compound, space group, system, method, remark, result, measured
BaPt2Se3, "P4_12_12, no. 92", -, DFT-LDA, doubtful: it includes the strain energy of another functional's geometry, formation energy per atom -0.76 eV per atom, -
L12 LaSn3, "Pm-3m, no. 221", +0.75% uniaxial strain parallel to [001], r2SCAN meta-GGA, -, softest optical mode frequency at q = 0 (negative if unstable) 37.93 cm-1, -
NaAu3O2, P-3m1, -, DFT (PBE), doubtful, electron effective mass 0.88 m_e, -
TaPtS4, "P2/m, no. 10", -, r2SCAN+D3(BJ), -, density 7.018 g cm⁻³; mean nearest-neighbor separation 2.422 Å; a-axis lattice constant 5.663 Å; unit cell dimension b 3.509 Å; unit cell dimension c 6.004 Å; β (conventional cell) 90.25 °, -
Fe2SSe, -, "freestanding sheet, +1.5% uniaxial strain along the shortest lattice vector", PBE0, -, theoretical Eg 0.00 eV, -
TiSiC2, "P3m1, no. 156", under biaxial strain of -2% in the (0001) plane, PET-OMat-S (machine-learned potential), without LO-TO splitting, highest-frequency Γ mode without LO–TO splitting 747 cm-1, -
TaAs2, "I4/mmm, no. 139", -, r2SCAN+rVV10, -, D(E) averaged from about 0.2 eV below to about 0.2 eV above EF 0.419 states/eV per atom, -
K2TaNbO6, "P-31c, no. 163", -, PW91, -, theoretical Eg 3.70 eV, KTa0.5Nb0.5O3 (alloy): band gap = 3.6 eV
InScO3, "P6_3/mmc, no. 194", -, DFT (PBE), -, softest optical mode frequency at q = 0 (negative if unstable) 68.32 cm-1, -
Sc2GaAlN4, "P3m1, no. 156", -, DFT (PBEsol), -, electron effective mass 0.30 m_e, -
ScInAlN3, Cm, -, WC, -, theoretical Eg 1.67 eV, -
Mn2YNbO6, Cc, -, r2SCAN meta-GGA, -, formation energy per atom -2.75 eV per atom, -
InGaAlAs3, "P3m1, no. 156", -, DFT-LDA, doubtful: the gap is so narrow that the bands may be crossed or inverted, theoretical Eg 0.02 eV, -
HgMg2SeTe2, "I-4m2, no. 119", -, DFT (PBE), -, theoretical Eg 0.72 eV, -
Li3NbS4, "P-43m, no. 215", -, DFT (PBEsol), -, bulk elastic modulus 11 GPa, -
Re2HgGa, "P4/mmm, no. 123", -, PET-OMat-S (machine-learned potential), without LO-TO splitting, highest-frequency Γ mode without LO–TO splitting 254 cm-1, -
fcc VH2, -, -, WC, -, volume 6.1 Å³/atom, volume = 6.49 Å³/atom (diffraction)
ZrHf2S4Se2, "P3m1, no. 156", under biaxial strain of +0.5% in the (0001) plane, PBE+D3(BJ), -, a-axis lattice constant 3.669 Å; unit cell dimension c 17.51 Å; density 5.972 g cm⁻³; mean nearest-neighbor separation 2.578 Å; min. Hf–1NN distance 2.541 Å; distance from hafnium to the furthest atom in its first coordination sphere 2.674 Å, -
CdGeS2, I4/mcm, +2.25% uniaxial strain along [001], PBE+D3(BJ), -, a-axis lattice constant 8.238 Å; unit cell dimension c 5.966 Å; density 4.087 g cm⁻³; mean nearest-neighbor separation 2.464 Å; min. Cd–1NN distance 2.983 Å; distance from cadmium to the furthest atom in its first coordination sphere 2.983 Å, -
GaBP2, "I2_12_12_1, no. 24", -, PET-OMat-S (machine-learned potential), -, polycrystalline longitudinal sound velocity 7.539 km/s; transverse elastic wave velocity in the polycrystal 4.592 km/s; Debye temperature from elastic constants 602.5 K, -
cubic perovskite CsCdF3, -, -, PBE+SOC, -, theoretical Eg^dir 4.210 eV, -
Os2FeO6, "P2_1/c, no. 14", -, PBE+U, -, largest atomic spin magnetic moment 4.250 μ_B, -
AgCuMnO3, "Pnna, no. 52", -, PBE+U, -, largest atomic spin magnetic moment 3.970 μ_B, -
Li2PbHfSe4, "Pmm2, no. 25", at p = 1 GPa, PET-OMat-S (machine-learned potential), -, volume 23.6 Å³/atom, -
NiAs-type MnSe, -, under biaxial strain of +2% in the (0001) plane, r2SCAN meta-GGA, -, theoretical Eg^dir 1.647 eV, MnSe (F-43m): band gap = 3.4 eV (film)
BeCdO2, "P3m1, no. 156", -, SevenNet-0 (machine-learned potential), -, formation energy per atom -1.59 eV per atom, -
L10 CoPd, -, -, revPBE, -, total magnetic moment per atom 1.12 Bohr magnetons per atom, CoPd (phase not stated): saturation moment per atom = 1.16 μB
TiSi2O6, "C2, no. 5", under biaxial strain of +1.5% in the (001) plane, LDA+U, doubtful, electron effective mass 3.42 m_e, -
Hf4Si3Ge, "Cmmm, no. 65", -, DFT-LDA, -, D(E) averaged from about 0.2 eV below to about 0.2 eV above EF 0.423 states/eV per atom, -
MnFePt3Ni3, "P-4m2, no. 115", under biaxial strain of -1.5% in the (001) plane, r2SCAN meta-GGA, -, volume 12.9 Å³/atom, -
InSe, -, sheet, LDA (VWN), -, theoretical Eg 1.64 eV, -
Cd2MgSSe2, "I-4m2, no. 119", -, DFT (PBE), -, formation energy per atom -0.84 eV per atom, -